Crystal, Symmetry, Theory, Remark, Result, measured
K2Zr(BO3)2, R-3m, hybrid DFT (HSE06), -, calculated least direct gap 5.30 eV, -
strontium gallate, P21/c, hybrid DFT (HSE06), -, calculated least direct gap 4.93 eV, -
C2N2SeS2, Pnma, hybrid DFT (HSE06), -, calculated least direct gap 3.40 eV; calculated band gap with spin-orbit coupling 3.14 eV, -
ordered ZnTe0.25Se0.75, P-43m, hybrid DFT (HSE06), -, calculated least direct gap 2.13 eV; calculated band gap with spin-orbit coupling 1.93 eV, -
Yb3Al5O12 garnet, -, hybrid DFT (HSE06), -, calculated least direct gap 5.06 eV; calculated band gap with spin-orbit coupling 4.78 eV; density 6.64 g/cm³; energy above competing phases -37 meV/atom, density = 6.62 g/cm³ (garnet)
DyZnPO, R-3m, hybrid DFT (HSE06), 4f levels left out, calculated least direct gap 2.01 eV; calculated band gap with spin-orbit coupling 1.92 eV, -
wolframite indium niobate, -, hybrid DFT (HSE06), -, calculated least direct gap 4.94 eV, -
rhombohedral lanthanum aluminate, -, hybrid DFT (HSE06), -, calculated least direct gap 5.38 eV; calculated band gap with spin-orbit coupling 5.32 eV, "band gap = 5.6 eV (perovskite), band gap = 5.6 eV (single crystal, optical measurement)"
Zn2Ti3O8, P63mc, hybrid DFT (HSE06), -, calculated least direct gap 4.12 eV, -
pyrochlore samarium dititanate, -, hybrid DFT (HSE06), 4f levels left out, calculated least direct gap 4.51 eV; calculated band gap with spin-orbit coupling 4.50 eV, "optical gap = 3.8 eV (pyrochlore, powder, 298 K, direct, UV-visible absorption Tauc plot)"
germanium ditelluride, I-42d, hybrid DFT (HSE06), -, calculated least direct gap 1.59 eV, -
CuMgInTe3, Cm, hybrid DFT (HSE06), -, calculated least direct gap 1.42 eV, -